At the mBEEF level, orthorhombic YBiO2Se (Cmcm) shows an atomic volume of 18.1 Å³/atom.

According to PBEsol, rhombohedral AuAgCl6 (R-3) has an atomic volume of 23.6 Å³/atom.

According to LDA, tetragonal MgGa2SiN4 (I-42m) has an atomic volume of 10.9 Å³/atom.

At the MACE-MPA-0 (machine-learned potential) level, tetragonal TiNbO4 (I-4m2) shows an atomic volume of 12.5 Å³/atom.

At the PBEsol level, tetragonal Nb2Pd (I4/mcm) (-0.8% isotropic strain within the (001) plane) shows an atomic volume of 16.9 Å³/atom.

According to PET-OMat-S (machine-learned potential), tetragonal CuTa2Sb3 (P-4m2) has an atomic volume of 20.1 Å³/atom.

According to PBEsol, NaBiSeTe (R3m) has an atomic volume of 29.1 Å³/atom.

At the PET-OMAD-S (machine-learned potential) level, Ca3Cu2 (Immm) shows an atomic volume of 25.9 Å³/atom.

At the MACE-MPA-0 (machine-learned potential) level, hexagonal CsY2TlS4 (P-6m2) shows an atomic volume of 28.1 Å³/atom.

According to PBEsol, rhombohedral Y6WO12 (R-3) (-1.5% isotropic strain within the (11-20) plane) has an atomic volume of 13.1 Å³/atom. Experimentally, unstrained Y6WO12 (R-3) has a volume of 13.48 Å³/atom (diffraction).

At the PBEsol level, Al2PN (P4/mmm) shows an atomic volume of 12.4 Å³/atom.

At the HSE06+D3 level, tetragonal CO2 (P42/mnm) (under an applied pressure of 4 GPa) shows an atomic volume of 11.8 Å³/atom. In the lab, CO2 (Pa-3) at ambient pressure shows a volume of 14.82 Å³/atom (150 K, diffraction).

At the PBEsol level, tetragonal RhPd (P4/mmm) shows an atomic volume of 14.0 Å³/atom.

According to HSE06, monoclinic Si2C3 (C2/m) has an atomic volume of 9.8 Å³/atom.

At the r2SCAN level, tetragonal PtNi2Ge3 (P4/mmm) shows an atomic volume of 13.7 Å³/atom.

According to r2SCAN, hexagonal AlCo6P4 (P-6m2) has an atomic volume of 11.0 Å³/atom.

At the HSE06 level, Mg2HfTiO6 (R3) shows an atomic volume of 10.8 Å³/atom.

According to SevenNet-l3i5+D3(BJ) (machine-learned potential), CdN6 (C2) (-2.4% uniaxial strain along [100]) has an atomic volume of 13.4 Å³/atom.

According to PET-OMat-S (machine-learned potential), tetragonal Co4Zn (I4/m) (under an applied pressure of 12 GPa) has an atomic volume of 10.6 Å³/atom.

According to vdW-DF3-opt2, orthorhombic SrO3 (Aea2) has an atomic volume of 14.2 Å³/atom.

According to r2SCAN+SOC, tetragonal Sn5Ge4Si (I-4) has an atomic volume of 28.4 Å³/atom.

At the rVV10 level, alpha-GeSe (Pnma) shows an atomic volume of 25.0 Å³/atom. Experimentally, it has a volume of 22.57 Å³/atom (diffraction).

At the PET-OMAD-S (machine-learned potential) level, trigonal InCdBiCl6 (P312) shows an atomic volume of 30.9 Å³/atom.

At the PET-MAD-S 1.6+D3(BJ) (machine-learned potential) level, tetragonal SrCdF4 (I41/a) (remark: doubtful) shows an atomic volume of 14.4 Å³/atom.

At the r2SCAN level, trigonal AgAlS2 (P3m1) (-1% isotropic strain within the (10-10) plane) shows an atomic volume of 18.1 Å³/atom. As measured, unstrained AgAlS2 (P3m1) has a volume of 18.14 Å³/atom (diffraction).

At the SevenNet-0 (machine-learned potential) level, tetragonal Hf2N (I41/amd) shows an atomic volume of 15.9 Å³/atom.

According to PBEsol, rhombohedral Cd2Hg2ZnTe5 (R3m) has an atomic volume of 33.0 Å³/atom.

According to r2SCAN, trigonal KLiZnTe2 (P3m1) has an atomic volume of 29.4 Å³/atom.

According to MACE-MPA-0 (machine-learned potential), orthorhombic Cr2MoFe6Si3 (Immm) has an atomic volume of 11.2 Å³/atom.

At the LDA level, cubic NbRhCu4 (F-43m) shows an atomic volume of 12.2 Å³/atom.

At the PET-MAD-S 1.6 (machine-learned potential) level, Cd3MgSe3Te (P3m1) shows an atomic volume of 29.9 Å³/atom.

At the HSE06+D3(BJ) level, CaCd3F4Cl4 (Pm) shows an atomic volume of 19.0 Å³/atom.